First-principles data

Calculations on indium-site zinc (site 2 of 3) in In5Pt (space group Fmmm) (substituted fraction x = 1/20) with DFT-PBEsol yield a lattice constant a of 9.891 Å, a lattice constant b of 9.875 Å, a lattice constant c of 10.96 Å, a mean distance from the doped site to its 9 nearest neighbours of 2.949 Å and a change in volume per atom of -1.521 %.
With DFT-PBEsol, we obtain for Al5CoNi (space group Cm) a lattice constant a of 4.838 Å, a lattice constant b of 2.799 Å, a lattice constant c of 14.36 Å, a density of 4.340 g/cm³, a mean distance to the nearest neighbour of 2.485 Å and a mean distance from Ni to its 6 nearest neighbours of 2.449 Å.
Calculations on niobium-site zirconium (14-fold site) in Mo3Nb4W2 (space group P-3m1) (substituted fraction x = 1/16) with DFT-r2SCAN yield a lattice constant a of 4.553 Å, a lattice constant c of 8.385 Å, a mean distance from the doped site to its 14 nearest neighbours of 3.005 Å and a change in volume per atom of 0.529 %.
With DFT-PBEsol, we obtain for Co9Ta2W (space group P-3m1) a lattice constant a of 5.056 Å, a lattice constant c of 6.193 Å, a density of 13.03 g/cm³, a mean distance to the nearest neighbour of 2.508 Å and a shortest distance between two atoms of 2.501 Å.
With DFT-r2SCAN, we obtain for zinc-site mercury in PtSrZn (space group P-6m2) (substituted fraction x = 1/8) a lattice constant a of 4.386 Å, a lattice constant c of 4.315 Å, a mean distance from the doped site to its 3 nearest neighbours of 2.703 Å and a change in volume per atom of 1.302 %.
With DFT-HSE06, we obtain for CdPb2SnTe4 (space group R3m) a lattice constant a of 4.510 Å, a lattice constant c of 43.93 Å, a density of 7.442 g/cm³, a mean distance to the nearest neighbour of 3.145 Å and a shortest distance between two atoms of 3.035 Å.
With DFT-r2SCAN, we obtain for AuCaSr2 (space group Cmcm) a lattice constant a of 4.228 Å, a lattice constant b of 13.93 Å and a lattice constant c of 10.50 Å.
With DFT-r2SCAN, we obtain for As substituting for Ge in GeSi7 (space group P2/c) (1 in 4) a lattice constant a of 7.726 Å, a lattice constant b of 5.464 Å, a lattice constant c of 8.633 Å, a mean distance from the doped site to its 4 nearest neighbours of 2.430 Å and a change in volume per atom of -0.327 %.
With r2SCAN+D3(BJ), we obtain for PtSSe3Ta (space group P3m1) a lattice constant a of 3.567 Å and a lattice constant c of 11.77 Å.
With DFT-r2SCAN, we obtain for Ag substituting for W in WRh3 (space group P63/mmc) (1 in 6) a lattice constant a of 5.463 Å, a lattice constant c of 4.371 Å, a mean distance from the doped site to its 12 nearest neighbours of 2.757 Å and a change in volume per atom of 0.592 %.
With DFT-r2SCAN, we obtain for aluminum-site cadmium in AgAlCu2S4 (space group I-42m) (substituted fraction x = 1/4) a lattice constant a of 5.422 Å, a lattice constant c of 10.59 Å, a mean distance from the doped site to its 4 nearest neighbours of 2.502 Å and a change in volume per atom of 1.558 %.
With DFT-r2SCAN, we obtain for gallium-site silicon in GaMg3Ni2 (space group Fd-3m) (substituted fraction x = 1/4) a lattice constant a of 11.37 Å, a mean distance from the doped site to its 6 nearest neighbours of 2.377 Å and a change in volume per atom of -1.119 %.
Calculations on Al2GaMg2 (space group P2/m) with DFT-PBEsol yield a lattice constant a of 4.544 Å, a lattice constant b of 2.952 Å, a lattice constant c of 7.267 Å, a density of 3.079 g/cm³, a mean distance to the nearest neighbour of 2.803 Å and a β of the conventional cell of 107.6 °.
With DFT-HSE06, we obtain for Mg2STe6Zn5 (space group R3m) a lattice constant a of 4.333 Å and a lattice constant c of 74.62 Å.
With DFT-PBEsol, we obtain for Au4MgSi3Sr2 (space group P-4m2) a lattice constant a of 4.382 Å and a lattice constant c of 10.49 Å.
With DFT-r2SCAN, we obtain for nitrogen-site oxygen (site 5 of 7) in Hf3N7NbZr3 (space group Cm) (substituted fraction x = 1/21) a lattice constant a of 5.559 Å, a lattice constant b of 3.210 Å, a lattice constant c of 18.40 Å, a mean distance from the doped site to its 6 nearest neighbours of 2.360 Å and a change in volume per atom of 0.153 %.
Calculations on Ca2LaNbO6 (space group Pc) with DFT-r2SCAN yield a lattice constant a of 5.658 Å, a lattice constant b of 5.903 Å and a lattice constant c of 9.924 Å.
Calculations on AgIn2Nb (space group P4/mmm) with DFT-r2SCAN yield a lattice constant a of 4.373 Å and a lattice constant c of 4.046 Å.
With DFT-HSE06, we obtain for ordered Mg0.4Cd0.6S0.2Te0.8 (space group Imm2) a lattice constant a of 4.514 Å, a lattice constant b of 22.59 Å, a lattice constant c of 6.326 Å, a density of 4.779 g/cm³, a mean distance to the nearest neighbour of 2.684 Å and a shortest distance between two atoms of 2.457 Å.
With DFT-r2SCAN, we obtain for NbFeNiGa (space group I-4m2) a lattice constant a of 3.880 Å, a lattice constant c of 6.856 Å, a density of 8.920 g/cm³, a mean distance to the nearest neighbour of 2.589 Å and a shortest distance between two atoms of 2.589 Å.
With DFT-r2SCAN, we obtain for Al3BN2P2 (space group P3m1) a lattice constant a of 3.299 Å and a lattice constant c of 11.14 Å.
With DFT-r2SCAN, we obtain for As3Ba (space group C2/m) a lattice constant a of 10.22 Å, a lattice constant b of 7.837 Å, a lattice constant c of 6.100 Å, a density of 5.360 g/cm³, a mean distance to the nearest neighbour of 2.661 Å and a β of the conventional cell of 113.3 °. When it is measured, a = 10.162 Å (quoted crystal data, on the paper's own axes).
With DFT-r2SCAN, we obtain for zinc-site gallium in InLaMgZn (space group F-43m) (substituted fraction x = 1/8) a lattice constant a of 7.329 Å and a mean distance from the doped site to its 8 nearest neighbours of 3.172 Å.
With DFT-PBEsol, we obtain for boron-site carbon in B2Ir3Y (space group P6/mmm) (substituted fraction x = 1/12) a lattice constant a of 5.400 Å, a lattice constant c of 3.137 Å, a mean distance from the doped site to its 6 nearest neighbours of 2.156 Å and a change in volume per atom of -0.182 %.